Simulation summary

With DFT-HSE06, we obtain for In5Cl9 (space group R-3c) (-1.2% biaxial strain in the (0001) plane) (remark: doubtful: the k-points may have missed a band edge, or a crossing of bands) a theoretical lowest direct bandgap of 3.689 eV.
Calculations on In5AlN6 (space group P-4m2) with DFT-r2SCAN yield a theoretical lowest direct bandgap of 0.309 eV.
In the lab, SiC (cubic, F-43m) shows a smallest direct gap of 6.0 eV (300 K). With r2SCAN+D4, we obtain for 6H-carborundum a theoretical lowest direct bandgap of 3.557 eV.
Calculations on Ge2SiN4 (space group Cc) (under biaxial strain of +1.5% in the (001) plane, other dimensions fixed) with PBE0@PBE yield a theoretical lowest direct bandgap of 4.563 eV.
In experiments on ZnSnO3 (R-3), the optical gap is 3.7 eV (at an unstated temperature, by optical absorption). Calculations on ilmenite-type ZnSnO3 (space group R-3) with DFT-PBEsol yield a theoretical lowest direct bandgap of 1.464 eV.
With HSE06@PBE, we obtain for CdZnTe2 (space group P3m1) a theoretical lowest direct bandgap of 1.566 eV.
With HSE06@PBE, we obtain for ordered Cd0.5Hg0.5I2 (space group P-4m2) ((001) in-plane biaxial strain of -2.25%) a theoretical lowest direct bandgap of 2.420 eV.
With revPBE, we obtain for Ba2ScNbO6 (space group P4/mmm) a theoretical lowest direct bandgap of 0.766 eV.